Calculated properties

DFT-PBE predicts that ScV6GaGe5 [No. 187] has a lattice parameter a of 5.183 angstrom and a lattice constant c of 8.608 angstrom.
In the lab, unstrained MnHg (Pm-3m) shows a = 3.315 Å (diffraction). DFT-PBE gives CsCl-type MnHg [No. 221] ((111) in-plane biaxial strain of -3%) a lattice parameter a of 3.268 angstrom, a ρ of 12.18 g/cm3, an average nearest-neighbour interatomic distance of 2.797 angstrom, a shortest Mn–neighbor distance in the first coordination shell of 2.797 angstrom, a d_max from Mn to its first coordination shell of 2.928 angstrom and a (111) out-of-plane strain of 2.168 %.
rev-vdW-DF2 predicts that GaAl2BN4 [No. 25] has a lattice parameter a of 2.992 angstrom, a length of lattice vector b of 6.840 angstrom, a lattice constant c of 5.281 angstrom, a ρ of 2.927 g/cm3, an average nearest-neighbour interatomic distance of 1.677 angstrom and a shortest B–neighbor distance in the first coordination shell of 1.476 angstrom.
DFT-PBE gives GeSi7C8 [P3m1] a lattice parameter a of 3.114 angstrom, a lattice constant c of 20.39 angstrom, a ρ of 3.543 g/cm3, an average nearest-neighbour interatomic distance of 1.901 angstrom, a shortest C–neighbor distance in the first coordination shell of 1.883 angstrom and a d_max from C to its first coordination shell of 2.007 angstrom.
DFT-PBEsol gives Rh2NiAgAl12 [No. 139] a lattice parameter a of 3.995 angstrom, a lattice constant c of 30.04 angstrom, a ρ of 4.821 g/cm3, an average nearest-neighbour interatomic distance of 2.666 angstrom, a shortest Ag–neighbor distance in the first coordination shell of 2.661 angstrom and a d_max from Ag to its first coordination shell of 2.825 angstrom.
DFT-PBEsol predicts that CaAl2ZrO6 [No. 155] has a lattice parameter a of 5.208 angstrom, a lattice constant c of 12.52 angstrom, a ρ of 4.763 g/cm3, an average nearest-neighbour interatomic distance of 1.932 angstrom, a shortest Al–neighbor distance in the first coordination shell of 1.852 angstrom and a d_max from Al to its first coordination shell of 1.927 angstrom.
When unstrained SnO2 (P42/mnm) is measured, the density is 6.95 g/cm³ (298 K). When unstrained SnO2 (cassiterite, P42/mnm) is measured, a = 4.73, c = 3.18 Å. DFT-PBEsol gives rutile SnO2 (ε_[001] = -1.5%, uniaxial) a lattice parameter a of 4.796 angstrom, a lattice constant c of 3.164 angstrom, a ρ of 6.878 g/cm3, an average nearest-neighbour interatomic distance of 2.059 angstrom, a shortest Sn–neighbor distance in the first coordination shell of 2.059 angstrom and a d_max from Sn to its first coordination shell of 2.074 angstrom.
DFT-PBEsol gives Ta6Mo [No. 12] (ε_[010] = +3%, uniaxial) a lattice parameter a of 10.20 angstrom, a length of lattice vector b of 3.340 angstrom, a lattice constant c of 7.243 angstrom, a ρ of 16.08 g/cm3, an average nearest-neighbour interatomic distance of 2.782 angstrom and a shortest Mo–neighbor distance in the first coordination shell of 2.761 angstrom.
DFT (r2SCAN) gives Pb3HfNb2O9 [No. 65] ((001) in-plane biaxial strain of -0.5%) a lattice parameter a of 5.750 angstrom, a length of lattice vector b of 17.20 angstrom, a lattice constant c of 4.092 angstrom, a ρ of 9.275 g/cm3, an average nearest-neighbour interatomic distance of 2.188 angstrom and a shortest Nb–neighbor distance in the first coordination shell of 1.999 angstrom.
DFT-PBEsol predicts that Zr2Nb3C2N3 [No. 8] (ε_[100] = +1.5%, uniaxial) has a lattice parameter a of 10.66 angstrom, a length of lattice vector b of 3.182 angstrom, a lattice constant c of 7.747 angstrom, a ρ of 7.692 g/cm3, an average nearest-neighbour interatomic distance of 2.202 angstrom and a shortest C–neighbor distance in the first coordination shell of 2.157 angstrom.
r²SCAN+D3(BJ) gives B2NP [No. 156] (at 3 gigapascals) a lattice parameter a of 2.694 angstrom, a lattice constant c of 18.20 angstrom, a ρ of 2.901 g/cm3, an average nearest-neighbour interatomic distance of 1.677 angstrom, a shortest P–neighbor distance in the first coordination shell of 1.797 angstrom and a d_max from P to its first coordination shell of 1.913 angstrom.
In experiments on unstrained La (hexagonal, P63/mmc), the density is 6.145 g/cm³ (293 K). DFT (r2SCAN) gives hexagonal close-packed La ((0001) in-plane biaxial strain of -0.8%) a lattice parameter a of 3.792 angstrom, a lattice constant c of 6.032 angstrom, a ρ of 6.140 g/cm3, an average nearest-neighbour interatomic distance of 3.727 angstrom, a shortest La–neighbor distance in the first coordination shell of 3.727 angstrom and a d_max from La to its first coordination shell of 3.792 angstrom.
DFT-PBE predicts that HfZrO4 [P21] (+1.6% biaxial strain in the (100) plane) has a lattice parameter a of 5.105 angstrom, a length of lattice vector b of 5.301 angstrom, a lattice constant c of 5.437 angstrom, a ρ of 7.639 g/cm3, an average nearest-neighbour interatomic distance of 2.094 angstrom and a shortest Hf–neighbor distance in the first coordination shell of 2.051 angstrom.
DFT-PBEsol gives ZnHgSSe [No. 160] (ε_[11-20] = -2%, uniaxial) a lattice parameter a of 4.080 angstrom, a lattice constant c of 20.04 angstrom, a ρ of 6.601 g/cm3, an average nearest-neighbour interatomic distance of 2.398 angstrom, a shortest Zn–neighbor distance in the first coordination shell of 2.304 angstrom and a d_max from Zn to its first coordination shell of 2.474 angstrom.
DFT-PBEsol gives LaAgO2 [No. 166] a lattice parameter a of 3.796 angstrom, a lattice constant c of 18.19 angstrom, a ρ of 6.120 g/cm3, an average nearest-neighbour interatomic distance of 2.115 angstrom, a shortest O–neighbor distance in the first coordination shell of 2.015 angstrom and a d_max from O to its first coordination shell of 2.015 angstrom.
PBE+U gives PbCr3O4F6 [No. 225] a lattice parameter a of 10.51 angstrom.
DFT (LDA) gives Y2Sc3N5 [No. 166] ((0001) in-plane biaxial strain of +1%) a lattice parameter a of 3.282 angstrom, a lattice constant c of 39.58 angstrom, a ρ of 5.163 g/cm3, an average nearest-neighbour interatomic distance of 2.291 angstrom, a shortest Y–neighbor distance in the first coordination shell of 2.365 angstrom and a d_max from Y to its first coordination shell of 2.366 angstrom.
DFT-PBE predicts that GeSi5C5Sn [No. 146] ((0001) in-plane biaxial strain of -2%) has a lattice parameter a of 5.614 angstrom, a lattice constant c of 16.38 angstrom, a ρ of 4.365 g/cm3, an average nearest-neighbour interatomic distance of 1.935 angstrom, a shortest Sn–neighbor distance in the first coordination shell of 2.208 angstrom and a d_max from Sn to its first coordination shell of 2.216 angstrom.
rev-vdW-DF2 predicts that Ge2Sb4Se3Te5 [No. 160] ((0001) in-plane biaxial strain of +1.5%) has a lattice parameter a of 4.250 angstrom, a lattice constant c of 79.17 angstrom, a ρ of 6.062 g/cm3, an average nearest-neighbour interatomic distance of 2.934 angstrom, a shortest Ge–neighbor distance in the first coordination shell of 2.731 angstrom and a d_max from Ge to its first coordination shell of 2.849 angstrom.
DFT-PBE gives MgZn2O3 [P-3m1] a lattice parameter a of 3.050 angstrom, a lattice constant c of 7.447 angstrom, a ρ of 5.622 g/cm3, an average nearest-neighbour interatomic distance of 2.145 angstrom, a shortest Mg–neighbor distance in the first coordination shell of 2.125 angstrom and a d_max from Mg to its first coordination shell of 2.125 angstrom.
DFT-PBEsol predicts that MgScGaSnN4 [Pm] (+3.6% biaxial strain in the (100) plane) has a lattice parameter a of 5.128 angstrom, a length of lattice vector b of 3.491 angstrom, a lattice constant c of 6.116 angstrom, a ρ of 4.759 g/cm3, an average nearest-neighbour interatomic distance of 2.033 angstrom and a shortest N–neighbor distance in the first coordination shell of 1.938 angstrom.
DFT-PBEsol gives Hf2Ta3C5 [R-3m] (+2% biaxial strain in the (0001) plane) a lattice parameter a of 3.244 angstrom, a lattice constant c of 38.56 angstrom, a ρ of 13.61 g/cm3, an average nearest-neighbour interatomic distance of 2.260 angstrom, a shortest Ta–neighbor distance in the first coordination shell of 2.247 angstrom and a d_max from Ta to its first coordination shell of 2.254 angstrom.
As measured, unstrained YOCl (P4/nmm) has a = 3.903, c = 6.597 Å (diffraction). DFT-PBEsol gives PbFCl-type YOCl ((001) in-plane biaxial strain of +3%) a lattice parameter a of 3.979 angstrom, a lattice constant c of 6.336 angstrom, a ρ of 4.646 g/cm3, an average nearest-neighbour interatomic distance of 2.465 angstrom, a shortest Cl–neighbor distance in the first coordination shell of 2.891 angstrom and a d_max from Cl to its first coordination shell of 3.979 angstrom.
DFT-PBEsol gives ZrNbTa2Si4 [Pmmm] (at 6 GPa) a lattice parameter a of 3.578 angstrom, a length of lattice vector b of 4.585 angstrom, a lattice constant c of 7.503 angstrom, a ρ of 8.883 g/cm3, an average nearest-neighbour interatomic distance of 2.581 angstrom and a shortest Si–neighbor distance in the first coordination shell of 2.561 angstrom.